Simulation summary

Q: What does revTPSS give for zinc blende GaN (space group F-43m, #216)?
A: The volume is 11.6 Å³ per atom.
As measured, GaN (P63mc) has a volume of 11.52 Å³/atom (diffraction).

Q: What does LAK give for CdI2-type VCl2 (space group P-3m1, #164)?
A: The spin moment of V is 2.50 μB.

Q: What does revTPSS give for Cu2BaGeS4 (space group P3121, #152)?
A: The formation energy is -0.80 eV per atom.

Q: What does GGA-PBEsol give for L21 VRu2Si?
A: The formation energy is -0.59 eV per atom.

Task: estimate the HSE result for Sb2O5 (space group C2/c, #15).
Answer: computed band gap 2.41 eV
Experimentally, Sb2O5 (phase not stated) has a band gap of 3.0 eV (anodic passive film on the metal).

Q: What does vdW-DF2 give for cubic MnTlCl3?
A: The lattice constant a is 5.128 Å.
Measurements on MnTlCl3 (Pm-3m) find a = 5.02 Å (G0, cubic perovskite, 330 K).

Q: What does r²SCAN give for rhenium phosphide (Re2P) (space group Pnma, #62)?
A: The formation energy is -0.30 eV per atom.

Task: estimate the B3LYP result for Ba4Cu3Ge20 (space group Pm-3n).
Answer: formation energy -0.26 eV per atom

Task: estimate the LDA result for R-phase FeBiO3.
Answer: isotropic shear modulus 37.8 GPa, isotropic Young's modulus 103 GPa, isotropic Poisson's ratio 0.362, elastic constant C11 236 GPa, elastic constant C12 151 GPa and elastic constant C13 65.4 GPa
Experimentally, it has a C11 of 215 GPa (by acoustic pump-probe spectroscopy, on a single crystal).

Task: estimate the revPBE+D3 result for barium boride (BaB6) (space group Pm-3m, #221).
Answer: volume 10.8 Å³ per atom
In experiments on BaB6 (Pm-3m), the volume is 11.11 Å³/atom (diffraction).

Task: estimate the r²SCAN+rVV10 result for Ca2AlTaO6 (space group P21/c).
Answer: computed band gap 4.78 eV

Task: estimate the optB88-vdW result for akimotoite (MgSiO3) (space group R-3).
Answer: formation energy -2.95 eV per atom
Experiment gives it a formation enthalpy of -1490 kJ/mol, or -3.0875 eV/atom (ilmenite, 298 K).

Q: What does PET-OMat (a learned potential that was trained on PBE), at its own relaxed structure and not DFT's give for Sc5Ga3 (space group P63/mcm)?
A: The volume is 21.1 Å³ per atom.

Task: estimate the r²SCAN+D3 result for L12 Pt3Co.
Answer: lattice constant a 3.852 Å
When it is measured, a = 3.831 Å (diffraction).

Q: What does GGA-PBE give for Cu2NiSn (space group Fm-3m)?
A: The formation energy is 0.04 eV per atom.
In the lab, Cu2NiSn (alloy, Fm-3m) shows a formation enthalpy of -56.39 kJ/mol (298 K, tin solution drop calorimetry).

Q: What does revPBE+D3 give for TlInP2Se6 (space group P-1) (remark: D3 may have made this false)?
A: The volume is 26.8 Å³ per atom.
As measured, it has a volume of 26.06 Å³/atom (175 K, diffraction).